compound	symmetry	theory	volume [Å³ per atom]	expt.
RuYSi	Pnma	DFT (r2SCAN)	17.9	-
Y₆Ge₂RuS₁₄	P3	r2SCANh	21.0	-
Ga₁₆Os₆Lu₆Si	Fm3̄m	DFT (r2SCAN)	17.2	-
Mg₁₆Ca₇LiF₄₈	P1	DFT (r2SCAN)	12.9	-
Hf₃Lu₈Se₁₈	C2/m	r2SCAN+D4	26.8	-
CoTa₂F₁₂·2H₂O	P1̄	r2SCAN+rVV10	11.4	-
Co₄Hf₃Si₄	Immm	DFT (r2SCAN)	13.7	-
Co₃O₄	Fd3̄m	DFT (r2SCAN)	9.3	volume 9.37 Å³/atom (diffraction)
InBr	Fm3̄m	hybrid DFT (HSE06)	37.7	InBr (Cmcm): volume 32.67 Å³/atom (diffraction)
AgCdAlTe3	Cm	r2SCAN+rVV10	31.7	-
Sn₂SrO₃	Pcca	r2SCAN+rVV10	22.4	-
Ba₃Si₂O₅Br₄	P42₁2	DFT (r2SCAN)	26.2	-
KSrRh3PtBi4	P-1	r2SCAN+rVV10	24.1	-
Tl₃KF₄	P4/nmm	r2SCAN+rVV10	20.3	-
Ba5V3O12F	P63/m	DFT (r2SCAN)	17.7	-
GaNi₂Ge₃	P4̄m2	DFT (r2SCAN)	15.0	-
Ni27MnO28	C2/m	r2SCAN+U	9.2	-
Gd4LuSc3O12	P-1	DFT (r2SCAN)	14.0	-
Au₄YLi₂	I4/mmm	DFT (r2SCAN)	18.2	-
LaPt5	P6/mmm	DFT (r2SCAN)	18.7	volume 18.42 Å³/atom (diffraction)
Zn16SiTe15	I-43m	r2SCANh	28.0	-
Ag30Cu4Te3I32	P2	r2SCAN+rVV10	34.2	-
WTaZr₂C₄	P6₃/mmc	DFT (r2SCAN)	11.7	-
K3DyMgHfO6	P6322	hybrid DFT (HSE06)	14.4	-